Simulation summary

CaIn(110) surface in I4/mmm, no. 139
functional: r2SCAN+rVV10
surface energy: 0.8 J/m²

Ti2NbO6 in P42/mnm
functional: r2SCAN+rVV10
net moment: 0.1 μB per atom

As2Hg3O8 in P21/c, no. 14
functional: r2SCAN
volume: 15 Å³ per atom
expt.: volume = 14.58 Å³/atom (298 K, diffraction)

LiO4Sc3 in Pm-3m, no. 221
functional: r2SCAN
volume: 10 Å³ per atom

Al3AuNb2 in P63/mmc, no. 194
functional: r2SCAN
energy of formation: -0.5 eV per atom

CuGeNO(110) surface in Pmc21, no. 26
functional: r2SCAN
surface energy: 1.4 J/m²

Cr3O24S6Zn in R3, no. 146
functional: r2SCAN+U
largest atomic moment: 2.40 μB
magnetisation: 0.22 T
size of the spin polarisation at Fermi level: 100 %
lead of parallel spins over the best other order: 10 meV per magnetic atom

In2Te8Zn5(150) surface in C2, no. 5
functional: r2SCAN+rVV10
surface energy: 0.5 J/m²